Computed values

## Ti4Nb2C3N3 [Pm], +1.6% biaxial strain in the (001) plane
SevenNet-l3i5 (machine-learned potential) results
volume: 11 Å³/atom

## moganite (SiO2) [C2/c], +2% strain applied along the [001] axis
r²SCAN results
computed smallest direct gap: 6.710 eV
measured: unstrained SiO2 (P42/mnm): optical gap = 8.75 eV (single crystal, 290 K, optical absorption threshold)

## TiZrCN [P4/mmm]
r²SCAN results
remark: without LO-TO splitting
highest zone-center phonon: 597 cm-1

## Hg3ZnTe4 [P-4m2], under biaxial strain of -1.2% in the (001) plane
DFT-LDA results
strain normal to the (001) plane: 1.600 %

## RuCoNiSi6 [P3m1], under biaxial strain of +1% in the (0001) plane
GGA-PBEsol results
volume: 14 Å³/atom

## Pb2ZrSnO6 [Pmm2]
GGA-PBEsol results
volume: 14 Å³/atom

## Ge7Sn [P3m1]
GFN1-xTB (tight binding) results
bulk modulus: 67 GPa

## Al2TaNbO8 [Cm], -1.5% strain applied along the [010] axis
GGA-PBEsol results
computed smallest direct gap: 3.917 eV